Calculated properties

1. Ga2BeSiN4 in I-42m, no. 121: PET-OMat-S (machine-learned potential) (remark: without LO-TO splitting) top optical phonon 766 cm⁻¹
2. monoclinic CBr4 in C2/c, at 4 GPa: PET-OMAD-S+D3(BJ) (machine-learned potential) (remark: without LO-TO splitting) top optical phonon 660 cm⁻¹
3. Co6Cu intermetallic in C2/m, no. 12: EAM (force field) (remark: without LO-TO splitting) top optical phonon 305 cm⁻¹
4. Ir2CoMoZr2Si3 in Amm2, no. 38: MACE-MPA-0 (machine-learned potential) (remark: without LO-TO splitting) top optical phonon 354 cm⁻¹
5. Sc5In3 intermetallic in Cmmm, no. 65: DFT (r2SCAN) (remark: doubtful: it relaxed to a cell whose proportions differ from the given one's by over 8%; without LO-TO splitting) top optical phonon 237 cm⁻¹
6. cesium rubidium potassium phosphide (Cs4RbKP2) in P-6m2, no. 187: PET-MAD-S 1.6 (machine-learned potential) (remark: without LO-TO splitting) top optical phonon 155 cm⁻¹
7. Mn2PdFe9 intermetallic in P4/mmm, no. 123: SevenNet-l3i5 (machine-learned potential) (remark: without LO-TO splitting) top optical phonon 293 cm⁻¹
8. LaOs2Ge2 in I4/mmm: DFT (LDA) (remark: without LO-TO splitting) top optical phonon 269 cm⁻¹
9. SrRh6Sn3As in P-6m2: PET-OMAD-S (machine-learned potential) (remark: without LO-TO splitting) top optical phonon 236 cm⁻¹
10. calcium ruthenium carbide (CaRuC) in P4/nmm, no. 129: DFT-PBEsol (remark: without LO-TO splitting) top optical phonon 532 cm⁻¹
11. chromium indium oxide (CrInO4) in P-3m1, no. 164: PET-OMat-S (machine-learned potential) (remark: without LO-TO splitting) top optical phonon 983 cm⁻¹
12. ScOs2Ge2 in I4/mmm: DFT (r2SCAN) (remark: without LO-TO splitting) top optical phonon 309 cm⁻¹
13. BeMnO2 in I-42d: DFT-PBEsol (remark: not the ground state; without LO-TO splitting) top optical phonon 674 cm⁻¹
14. CdZr3S in Cmcm: DFT-PBEsol (remark: without LO-TO splitting) top optical phonon 439 cm⁻¹
15. Ca2PdGa3 in Fmmm: PET-OMat-S (machine-learned potential) (remark: without LO-TO splitting) top optical phonon 223 cm⁻¹
16. HfSiO4 in F-43m, no. 216: DFT-PBEsol (remark: without LO-TO splitting) top optical phonon 1062 cm⁻¹ [experimental value: HfSiO4 (I41/amd): highest zone-centre phonon 1022 cm⁻¹ (powder, Raman spectroscopy)]
17. molybdenum vanadium carbide (MoV2C) in Cmcm, no. 63: PET-OMat-S (machine-learned potential) (remark: without LO-TO splitting) top optical phonon 548 cm⁻¹
18. FeNiAl2 intermetallic in P4/mmm, no. 123: EAM (force field) (remark: without LO-TO splitting) top optical phonon 278 cm⁻¹
19. sodium thallium niobium oxide (Na2TlNbO4) in I-42m, no. 121: DFT-PBEsol (remark: without LO-TO splitting) top optical phonon 779 cm⁻¹
20. Sr2SI2 in R-3m: PBEsol+D3(BJ) (remark: without LO-TO splitting) top optical phonon 225 cm⁻¹
21. Pb7Si2C3 in P3m1, no. 156: PET-OMAD-S (machine-learned potential) (remark: without LO-TO splitting) top optical phonon 631 cm⁻¹
22. Zn4PbS3Se2 in I-4m2, no. 119: DFT-PBEsol (remark: without LO-TO splitting) top optical phonon 309 cm⁻¹
23. tin selenide (SnSe), sheet, isotropic in-plane strain of +3%: DFT-PBEsol (remark: without LO-TO splitting) top optical phonon 206 cm⁻¹
24. C4H14Br2CoN2O6 in P2_1/c, no. 14: DFT-PBEsol (remark: without LO-TO splitting) top optical phonon 3419 cm⁻¹